compound & symmetry & system & experiment & method & remark & result \\
\hline
ScCu$_2$GaO$_4$ & P$\bar{3}$m1 & 4 GPa & - & DFT (r2SCAN) & - & relative volume variation -2.521 % \\
cubic zirconium mononitride & - & -1.5% axial strain in the [111] direction & unstrained ZrN (Fm-3m): band gap 0 eV (a metal, no gap) & DFT (r2SCAN) & - & calculated electronic band gap 0.0 eV \\
Y$_2$Fe$_2$Ga & Immm & - & - & DFT-PBEsol & - & lowest optical phonon frequency at Γ (imaginary shown as negative) 99.77 cm-1 \\
NiPd$_3$Si$_8$ & Pm$\bar{3}$m & - & - & hybrid DFT (HSE06) & - & average volume per atom 15 Å³/atom \\
Sr2Ca & I4/mmm & - & - & OFR2 & - & average v$_F$ 3.013 10⁵ m/s \\
Hf$_2$SnS$_3$Se$_3$ & P3m1 & (0001)-plane biaxial strain: -3% & - & HSE06+D3(BJ) & - & calculated minimum direct band gap 1.697 eV; elastic strain energy 23.05 meV/atom; half-trace of the in-plane stress tensor (compression negative) -5.626 GPa \\
Sn$_2$Ge$_2$SSe$_3$ & Pm & - & - & rev-vdW-DF2 & - & electron band mass 0.35 mₑ \\
ordered Mo$_{0.5}$W$_{0.5}$Fe$_4$ & Cmmm & - & - & PET-OMat-S (machine-learned potential) & - & average volume per atom 12 Å³/atom \\
AgGeSeS2 & C2/m & +3% biaxial strain in the (001) plane & - & r2SCAN+D3(BJ) & without LO-TO splitting & ω$_{max}$(Γ) 397 cm-1 \\
KLiPdCl$_6$ & P312 & - & - & r2SCAN+D3(BJ) & - & ε$_s$ 6 \\
Pb$_3$SnS$_4$ & C2/m & (001)-plane biaxial strain: +0.75% & - & HSE03 & - & calculated minimum direct band gap 0.436 eV \\
K$_3$RbAu$_2$Sb$_2$ & Pm & - & - & MACE-MPA-0 (machine-learned potential) & - & bulk modulus B$_0$ 20 GPa \\